Simulation summary

hexagonal Ba<sub>2</sub>Au<sub>2</sub>AsSb [No. 187]
functional: GGA-PBEsol
calculated bandgap energy: 0.00 eV

tetragonal Ba<sub>2</sub>Sc<sub>2</sub>Sn<sub>2</sub>O [No. 139]
functional: r²SCAN
theoretical density: 5.281 g cm⁻³
mean nearest-neighbor separation: 2.742 Å
a-axis lattice constant: 4.633 Å
length of lattice vector c: 18.11 Å
Sc-site bond length averaged over the 2 nearest neighbours: 2.317 Å

orthorhombic Ca<sub>8</sub>Hg<sub>6</sub>AlCd [No. 65]
functional: BEEF-vdW
remark: doubtful: it includes the strain energy of another functional's geometry
heat of formation: -0.39 eV/atom

rhombohedral CdTlN<sub>3</sub>O<sub>6</sub> [No. 146]
functional: r²SCAN
average volume per atom: 13.9 Å^3/atom
measured: volume = 14.07 Å³/atom (diffraction)

Nb2WGe2 [P4/mbm]
functional: r²SCAN
N(E) within ~0.2 eV of E<sub>F</sub>: 0.561 states/eV per atom
VRH shear modulus G: 105.1 GPa
VRH Young's modulus: 269.4 GPa
elastic constant C<sub>11</sub>: 342.9 GPa
elastic constant C<sub>12</sub>: 159.2 GPa
elastic constant C<sub>13</sub>: 146.9 GPa

orthorhombic ScZr<sub>2</sub>Ag<sub>3</sub>Al<sub>3</sub> [No. 38]
functional: HSE
N(E) within ~0.2 eV of E<sub>F</sub>: 0.385 states/eV per atom

cubic Rb<sub>2</sub>MgMnF<sub>6</sub> [No. 225], spins ferromagnetic
functional: MS2
magnetic moment per atom: 0.50 μB per atom

PtSSe [R3m], R3m order with 12% unlike pairs
functional: GFN1-xTB (tight binding)
remark: doubtful: it includes the strain energy of another functional's geometry
energy per atom referenced to the R-3m-ordered phase with 25% unlike pairs: 3.503 meV/atom